First-principles data

When MgHg₂CdS₄ (I4̄2m) is calculated with HSE06, the calculated bandgap energy is 1.7 eV. We ran HSE06 on Na8Al6Si6O24S (P23) and found that its calculated bandgap energy is 4.3 eV. When HfSnN₂ (P3̄m1) (spin-paired calculation) is calculated with HSE06, the calculated bandgap energy is 1.2 eV. We ran r2SCAN on La₅O₂NS₄ (C2/m) and found that its calculated bandgap energy is 1.7 eV. When rock-salt NiO is calculated with r²SCAN+rVV10, the calculated bandgap energy is 2.4 eV. Measurements on NiO (Fm-3m) find a band gap of 4.3 eV (rocksalt (cubic)). We ran r2SCAN on Li₄Sr₂CaSi₂N₆ (Cm) and found that its calculated bandgap energy is 3.0 eV. When SnSiS₄ (I4̄) is calculated with HSE06, the calculated bandgap energy is 3.4 eV. When Li₂MgSnSe₄ (I4̄) is calculated with r²SCAN+rVV10, the calculated bandgap energy is 2.3 eV. When Li2MgSnSe4 (orthorhombic diamond-like, Pmn21) is measured, the band gap is 2.62 eV (powder, 300 K, UV-vis-NIR diffuse reflectance). We ran HSE06 on Ca₁₅Ge₉O₃₂ (P1) and found that its calculated bandgap energy is 3.8 eV. We ran HSE06 on Ag₂CdTiO₄ (P2/c) and found that its calculated bandgap energy is 2.6 eV. We ran HSE06 on Ba₂BiInSeS₄ (Cmc2₁) and found that its calculated bandgap energy is 2.4 eV. When Cs2LiLuCl6 (Fm-3m) is calculated with HSE06, the calculated bandgap energy is 6.8 eV. We ran DD-RSH-CAM with spin-orbit coupling on Te₁₇Se₁₂ (P1) and found that its calculated bandgap energy is 0.9 eV. When In₇GeCAs₇S₃₂ (P1) is calculated with r2SCAN, the calculated bandgap energy is 1.9 eV. When RbKNaInCl₆ (P2₁) is calculated with HSEsol, the calculated bandgap energy is 5.3 eV. When CsLiHfTe3 (Cmcm) is calculated with r²SCAN+rVV10, the calculated bandgap energy is 0.6 eV.